DFT results

formula & symmetry & method & V/N [Å3/atom] & experiment \\
\hline
triclinic C20H22N2O10 & P-1, no. 2 & r2SCAN+rVV10 & 8.5 & - \\
tetragonal CsNa3Li12Ge4O16 & I4/m, no. 87 & DFT (r2SCAN) & 11.2 & - \\
tetragonal HfNbIr2 & P4/mmm, no. 123 & DFT (r2SCAN) & 16.5 & - \\
orthorhombic ruthenium monosilicide & Immm, no. 71 & DFT (r2SCAN) & 13.3 & - \\
monoclinic KLiZrSe3 & P21/m, no. 11 & r2SCAN+rVV10 & 25.6 & - \\
tetragonal Sr2HfNbO6 & P4/mmm, no. 123 & DFT (r2SCAN) & 13.6 & - \\
tetragonal Yb2Pd3AuSi4 & P-4m2, no. 115 & DFT (r2SCAN) & 17.3 & - \\
monoclinic TiAu3Zn & C2/m, no. 12 & DFT (r2SCAN) & 16.6 & - \\
monoclinic BaEu2F8 & C2/m, no. 12 & DFT (r2SCAN) & 14.7 & - \\
Cs4Au2O & C2/m & DFT (r2SCAN) & 38.2 & - \\
C14 Laves phase TiFe2 & P63/mmc & DFT (r2SCAN) & 13.3 & volume = 13.00 Å³/atom (diffraction) \\
trigonal CsBiCr2O8 & P-3, no. 147 & DFT (r2SCAN) & 18.8 & - \\
tetragonal germanium arsenide & I4mm, no. 107 & DFT (r2SCAN) & 20.4 & - \\
PdVSe5 & Cmcm & r2SCAN+rVV10 & 21.2 & - \\
tetragonal CaRh4As3 & P4/mmm, no. 123 & DFT (r2SCAN) & 16.9 & - \\
orthorhombic Ce2PuTaN5 & Cmc21, no. 36 & DFT (r2SCAN) & 14.6 & - \\
monoclinic In4(P2S6)3 & P21/c, no. 14 & r2SCAN+rVV10 & 22.5 & volume = 22.39 Å³/atom (diffraction) \\
Sr6Ca2MnFe7O24 & Cmm2 & r2SCAN+U & 11.2 & - \\
rhombohedral barium hexafluorosilicate & R-3m, no. 166 & DFT (r2SCAN) & 13.3 & volume = 13.08 Å³/atom (diffraction) \\
cubic Rb4CdNp3O12 & Im-3m, no. 229 & r2SCAN+U & 15.8 & - \\
triclinic CaMn2(P2O7)2 & P1, no. 1 & r2SCAN+U & 12.1 & - \\
rhombohedral NaLiNi2F6 & R3, no. 146 & r2SCAN+U & 10.9 & - \\
orthorhombic Y3Pd3Al8 & Immm, no. 71 & DFT (r2SCAN) & 18.6 & - \\
MnPt7Ge2 & I4/mmm & DFT (r2SCAN) & 16.0 & - \\
cubic BaCa3Ir & Pm-3m, no. 221 & DFT (r2SCAN) & 36.8 & - \\
monoclinic AgIn & C2/m, no. 12 & DFT (r2SCAN) & 20.9 & - \\
triclinic C18H20CuN6O8 & P-1, no. 2 & r2SCAN+rVV10 & 8.7 & - \\
tetragonal LaCoRh2B & P4/mmm, no. 123 & DFT (r2SCAN) & 14.9 & - \\
orthorhombic Ag3Ga & Imm2, no. 44 & DFT (r2SCAN) & 16.9 & - \\
monoclinic NaPbVO5 & C2/c, no. 15 & DFT (r2SCAN) & 14.0 & - \\
tetragonal Ba4Zn4N & I4/mmm, no. 139 & DFT (r2SCAN) & 30.2 & - \\
monoclinic K3Tl3OsO8 & C2/m, no. 12 & DFT (r2SCAN) & 16.9 & - \\